Simulation summary

rhombohedral tungsten disulfide, -2.4% biaxial strain in the (0001) plane by vdW-DF-C09 => V/N 16.8 Å^3/atom [expt.: unstrained WS2 (R3m): volume = 17.74 Å³/atom (diffraction)]
CsLaS2 [R-3m, No. 166] by HSE06@PBE => calculated energy gap 3.42 eV
HfNbO4 [P2_1/c, No. 14] by MACE-MPA-0 (machine-learned potential) (remark: without LO-TO splitting) => maximum zone-center phonon frequency (no LO-TO splitting) 626 cm^-1
CdCl2-type nickel(II) chloride, -3% biaxial strain in the (0001) plane by PBE+D3(BJ) (remark: without LO-TO splitting) => maximum zone-center phonon frequency (no LO-TO splitting) 267 cm^-1
rock-salt zinc oxide [Fm-3m, No. 225], +1% biaxial strain in the (001) plane by rigid-ion Morse (force field) (remark: without LO-TO splitting) => maximum zone-center phonon frequency (no LO-TO splitting) 362 cm^-1 [expt.: ZnO (P63mc): highest zone-centre phonon = 552 cm⁻¹ (the silent B1 mode, at 10 K, by inelastic neutron scattering, on a single crystal)]
ZrTiV2Co4Si4 [Pm, No. 6], +1% biaxial strain in the (001) plane by PET-OMat-S (machine-learned potential) => V/N 13.2 Å^3/atom
Rb4Sb3Br3 [Cm, No. 8], on the lattice of K4Sb3Br3 by DFT (PBEsol) => average nearest-neighbour interatomic distance 3.082 Å, average distance from the Rb site to its first coordination shell 3.632 Å
CdSr3F8 [C2/m, No. 12] by DFT (PBEsol) => E_form -3.50 eV per atom
zirconium germanate (ZrGeO4) [P4/nbm, No. 125] by rigid-ion Morse (force field) (remark: without LO-TO splitting) => maximum zone-center phonon frequency (no LO-TO splitting) 942 cm^-1 [expt.: ZrGeO4 (I41/a): highest zone-centre phonon = 802 cm⁻¹ (powder, Raman spectroscopy)]
SrPbAsI [Pmm2, No. 25] by DFT-LDA => V/N 42.8 Å^3/atom
MgCdSSe [R3m, No. 160] by WC => electron effective mass 0.15 m_0
FeCoGeSi [P2_1, No. 4], +1% biaxial strain in the (001) plane by PET-OMat-S (machine-learned potential) => V/N 11.9 Å^3/atom
InY2AlN4 [P3m1, No. 156], -0.5% biaxial strain in the (0001) plane by DFT (PBEsol) => V/N 15.3 Å^3/atom
β-tantalum [P4_2/mnm, No. 136] by revPBE => electronic DOS in a window of about ±0.4 eV centered on the Fermi energy 0.860 states/eV per atom
GaAlN2 [P3m1, No. 156] by SevenNet-0 (machine-learned potential) => V/N 11.2 Å^3/atom
Al4AsPSb2 [Pm, No. 6], at 1.5 GPa by HSE06@PBE => calculated direct band gap 1.345 eV